Computed values

DFT-LDA run on tetragonal RbMgTlF4 (space group I4mm, No. 107), under biaxial strain of +1.2% in the (001) plane finished: atomic volume = 15.3 Å^3/atom
HSE run on rhombohedral Ta2W3Mn (space group R-3m, No. 166) (remark: doubtful) finished: elastic stiffness coefficient c44 = 65.48 GPa, isotropic Poisson ratio (VRH) = 0.333, longitudinal sound velocity v_l (polycrystalline) = 4.715 km/s, S-wave velocity of the polycrystalline material = 2.362 km/s, θ_D from elastic constants = 308.7 K
HSE run on orthorhombic Al3Ga2N4P (space group Imm2, No. 44) finished: longitudinal sound velocity v_l (polycrystalline) = 8.534 km/s, S-wave velocity of the polycrystalline material = 4.917 km/s, θ_D from elastic constants = 705.1 K
r²SCAN run on Mg3HgTe4 (space group P-43m) finished: calculated minimum vertical band gap = 1.558 eV
DFT-LDA run on hexagonal TiZrWN3 (space group P-6, No. 174), constrained to the TiNbWN3 lattice finished: electronic density of states near the Fermi level (within about 0.2 eV) = 0.500 states/eV per atom
vdW-DF3-opt1 run on graphite (carbon) (space group P63/mmc, No. 194), [1-100] axis strained uniaxially by -1% finished: atomic volume = 8.6 Å^3/atom [experiment: unstrained C (P63/mmc): volume 8.82 Å³/atom (diffraction)]
MS2 run on hexagonal copper trifluoride (space group P6322, No. 182), under biaxial strain of -1% in the (10-10) plane finished: calculated bandgap energy = 0.00 eV
r²SCAN run on Mg2SiO4 (space group Fd-3m), +1.5% uniaxial strain along [111] (remark: without LO-TO splitting) finished: maximum zone-center phonon frequency (no LO-TO splitting) = 829 cm-1 [experiment: unstrained Mg2SiO4 (Fd-3m): highest zone-centre phonon 834 cm⁻¹ (Raman)]